Calculated properties

Within PET-OMat-S (machine-learned potential), wurtzite GaAs (P6₃mc) is found to have an E_f of -0.33 eV/atom. In the lab, GaAs (F-43m) shows a formation enthalpy of -0.368 eV/atom (298 K).

Within LDA, a two-dimensional structure of In₃Al₂GaS₆ (remark: doubtful) is found to have an EA of 4.82 eV.

Within LDA, tetragonal Cu₂CdPbO₄ (P4mm) (remark: doubtful: it includes the strain energy of another functional's geometry) is found to have an E_f of -0.74 eV/atom.

spinel ZnIn2O4 (Fd-3m) was studied in GGA-PBEsol, where its V/N equals 12.7 Å^3/atom.

Within r²SCAN, tetragonal ordered Sn₀.₅Ge₀.₅As (I4̄2d) (remark: doubtful: it relaxed to a cell whose proportions differ from the given one's by over 8%) is found to have a N(E) within ~0.2 eV of EF of 0.269 states/eV per atom.

Li2Sn2C3 (R3m) was studied in GGA-PBE, where its N(E) within ~0.2 eV of EF equals 0.346 states/eV per atom.

Within GGA-PBE, a two-dimensional structure of MoReS₄ is found to have a N(E) within ~0.2 eV of EF of 0.498 states/eV per atom.

Within HSE06, ZrSiS (P4/nmm) (-2.4% biaxial strain in the (001) plane) (remark: doubtful: the step to a band edge, which was taken from another method's bands, may not hold here) is found to have a calculated energy band gap of 0.00 eV. When unstrained ZrSiS (tetragonal layered, P4/nmm) is measured, the band gap is 0 eV (metallic, no gap).

trigonal ordered In₀.₅Ga₀.₅S₀.₂₅Se₀.₇₅ (P3m1) (+1% uniaxial strain along [1-100]) was studied in r2SCAN+D4, where its calculated lowest direct bandgap equals 0.877 eV.

Within GGA-PBE, Pb6CdZnSe8 (P2/m) (+3% biaxial strain in the (001) plane) is found to have a maximum distance from Zn to its first-shell neighbors of 2.410 Å and a strain component in the direction normal to (001) of -1.492 %.

HfZr2V2N5 (R-3m) was studied in vdW-DF-cx, where its V/N equals 10.5 Å^3/atom.

tetragonal ordered BaZr₀.₅Ti₀.₅O₃ (P4mm) was studied in LDA (remark: doubtful: it includes the strain energy of another functional's geometry), where its E_f equals -3.54 eV/atom.

Within TPSS, orthorhombic ordered Ba₀.₅Sr₀.₅Hf₀.₅Ti₀.₅O₃ (Pmm2) (remark: doubtful) is found to have a hole conductivity effective mass (directional harmonic mean) of 1.233 mₑ.

Within TPSS, a sheet of MgSn5O6 (remark: doubtful) is found to have an EA of 2.13 eV.

rhombohedral Ti₂NbTa₂C₅ (R3m) (-1% uniaxial strain along [1-100]) was studied in LDA, where its N(E) within ~0.2 eV of EF equals 0.298 states/eV per atom, its E(ε) − E(0) equals 1.634 meV/atom and its axial stress under uniaxial loading (tensile positive) equals -5.292 GPa.

CdZnSe2 (P3m1) was studied in GGA-PBEsol, where its V/N equals 25.2 Å^3/atom.